Simulation summary

When trigonal Zr2ScPo3Te3 (space group P-31m) is calculated with r²SCAN+rVV10, the mean atomic volume is 31.9 Å³ per atom.
We ran DD-RSH-CAM, with the vacuum from r²SCAN+rVV10 on the (0001) surface of Li4B3N3Te2 (space group P321) and found that its IP (DD-RSH-CAM, most stable surface) is 4.75 eV and its DD-RSH-CAM electron affinity is 0.55 eV.
We ran r2SCAN on orthorhombic V2LaRbO7 (space group Amm2) and found that its magnetic moment per atom is 0.00 μB per atom.
When Gd6N (space group P-31m) is calculated with r2SCAN, the magnetic moment per atom is 0.00 μB per atom.
When MgCl2 (R-3m) is measured, the density is 2.333 g/cm³ (hexagonal, calculated from X-ray cell) and the cohesive energy is 247.4 kcal/mol (298 K). We ran r²SCAN+rVV10 on α-MgCl2 (space group R-3m) and found that its crystallographic density Dx is 2.38 g/cm³, its decomposition energy ΔEd (compound minus competing phases) is -1445 meV per atom and its cohesive energy of the solid is 3.71 eV atom⁻¹.
We ran our DFT code (LDA) on the Ti/AlN/GaN heterostructure under −2.1% strain with an 11-monolayer barrier and In in monolayer 2 of the channel (remark: planes in order from the GaN) and found that its carrier density per unit area is 43.4 10¹²/cm², its avg. barrier height is 1.52 eV, its smallest buckling of any nitride plane is 0.57 Å, its 2DEG depth is 3.39 Å and its intersubband spacing is 1.13 eV.
When diamond (C), doped with 10^19 cm⁻³ B, grown at 1700 °C is calculated with VASP (PBEsol) (remark: in holes, at the solubility limit), the log10 of the doping limit in cm⁻³ is 20.32.
We ran PBE on Th5Ge2S3 (space group I4/mmm) and found that its mean atomic volume is 25.4 Å³ per atom.
We ran our DFT code (PBEsol) on Si: silicon with 1 B and 2 Zn added, and 1 Si removed, in charge state +1, structure 0fc5f7 and found that its energy difference ΔE with respect to the starting configuration is -0.36 eV.
We ran r²SCAN+rVV10 on I-WCu2S4 (space group I-42m) and found that its mean atomic volume is 21.0 Å³ per atom.
In experiments on ScH2 (Fm-3m), the volume is 9.12 Å³/atom (diffraction). We ran r2SCAN on fcc ScH2 and found that its mean atomic volume is 9.0 Å³ per atom.
We ran drift-diffusion with HSE06 capture coefficients and radiative matrix elements, and fixed Auger coefficients on the Ba defect in Ga24In12N36 (layer thickness 6 nm) and found that its IQE (1000 A/cm²) is 32.0 %.
We ran r2SCAN on rhombohedral AgLi3Cl4 (space group R3m) and found that its mean atomic volume is 27.7 Å³ per atom.
When tetragonal Li4AsCl (space group I4_1/amd) is calculated with r2SCAN, the crystallographic density Dx is 2.10 g/cm³, the decomposition energy ΔEd (compound minus competing phases) is 78 meV per atom and the cohesive energy of the solid is 2.91 eV atom⁻¹.
When orthorhombic PtLuTb2 (space group Pnma) is calculated with r2SCAN, the formation energy from the elements is -0.76 eV atom⁻¹.
We ran r²SCAN+rVV10 on triclinic SnAgF7 (space group P-1) and found that its mean atomic volume is 13.6 Å³ per atom.